Simulation summary

PET-OMat-S (machine-learned potential) gives orthorhombic FeSb2 [Pnnm] a volume of 20 A^3/atom. In the lab, FeSb2 (Pnnm) shows a volume of 20.32 Å³/atom (diffraction). vdW-DF-cx gives Cd3ZnTe2Se2 [Amm2] (-2.4% uniaxial strain along [001]) a volume of 29 A^3/atom. PBEsol predicts that LiFeP [P4/nmm] (+4.5% uniaxial strain along [110]) has a unit cell dimension a of 3.742 Å, a ρ of 3.853 g/cm³, an average distance from each atom to its closest neighbor of 2.342 Å, a minimum distance from Fe to its nearest neighbors of 2.208 Å, a maximum distance from Fe to its first-shell neighbors of 2.208 Å and a mean transverse strain ε_trans of -0.803 %. Experimentally, unstrained LiFeP (tetragonal Cu2Sb type, P4/nmm) has a = 3.694, c = 6.045 Å (powder X-ray diffraction). PET-MAD-S 1.6 (machine-learned potential) gives tetragonal MgCu2 [I4/mmm] ([100] axis strained uniaxially by +1.5%) a volume of 14 A^3/atom. Experimentally, unstrained MgCu2 (Fd-3m) has a volume of 14.42 Å³/atom (diffraction).